We ran DFT-PBEsol on ordered PbMgSe$_{0.5}$Te$_{1.5}$ [Pmmm, no. 47] and found that its formation energy is -0.59 eV per atom.
We ran PBE+U on Gd$_{3}$Pt$_{4}$Al$_{2}$Ge$_{2}$ [Cmcm, no. 63] and found that its lattice constant a is 11.38 Å, its lattice constant b is 7.312 Å and its lattice constant c is 10.81 Å.
When TaZrC$_{2}$ [P4/mmm, no. 123] is calculated with DFT-r2SCAN, the density of states within about 0.2 eV of the Fermi level is 0.269 states/eV per atom and the mean Fermi velocity is 8.023 10⁵ m/s.
When Pb$_{4}$Sb$_{2}$S$_{5}$Te$_{2}$ [R-3m, no. 166] is calculated with r2SCAN+rVV10, the formation energy is -0.52 eV per atom.
When 2H-CuInO$_{2}$ [P6$_{3}$/mmc, no. 194] is calculated with PBEsol+U, the calculated band gap is 0.65 eV.
We ran DFT-r2SCAN on NiRu [P4/mmm, no. 123] and found that its elastic Debye temperature is 486.8 K.
When Pd$_{2}$NI [P4$_{2}$, no. 77] is calculated with optB88-vdW, the calculated band gap is 0.00 eV.
When LiC [Immm, no. 71] is calculated with DFT-PBE, the mean electron effective mass is 0.60 electron masses.
When BaAl$_{2}$TiO$_{6}$ [R32, no. 155] is calculated with MACE-MPA-0 (machine-learned potential), the formation energy is -2.78 eV per atom.
When RbAu$_{3}$Se$_{2}$ [P-3m1, no. 164] (biaxial ε$_{∥}$ = +2.4%, (0001) plane) is calculated with LDA+SOC, the hole mass (harmonic mean over directions) is 0.418 m_e.
When L12 AuAg3 [Pm-3m] is calculated with LDA (VWN) (remark: doubtful), the density of states within about 0.2 eV of the Fermi level is 0.278 states/eV per atom.
We ran DFT-PBEsol on ZrGe$_{2}$SiO$_{8}$ [C2, no. 5] (biaxial ε$_{∥}$ = -1.5%, (001) plane) and found that its calculated band gap is 4.41 eV.
When α-GeTe [R3m, no. 160] (biaxial ε$_{∥}$ = -2.4%, (10-10) plane) is calculated with PET-OMAD-S (machine-learned potential), the volume is 25.8 Å³ per atom. As measured, unstrained GeTe (Fm-3m) has a volume of 27.27 Å³/atom (diffraction).
When rutile (TiO$_{2}$) (biaxial ε$_{∥}$ = -0.75%, (001) plane) is calculated with DFT-PBE (remark: without LO-TO splitting), the highest zone-center phonon frequency is 793 cm⁻¹. As measured, unstrained TiO2 (rutile, P42/mnm) has a highest zone-centre phonon of 24.78 THz (B2g mode, Raman scattering).
When ordered Ru$_{2}$Ge$_{0.5}$Sn$_{0.5}$ [P-6, no. 174] is calculated with DFT-PBEsol, the calculated band gap is 0.00 eV.
We ran PW91 on SrAu$_{5}$ [P6/mmm, no. 191] (+0.75% strain applied along the [0001] axis) and found that its calculated band gap is 0.00 eV.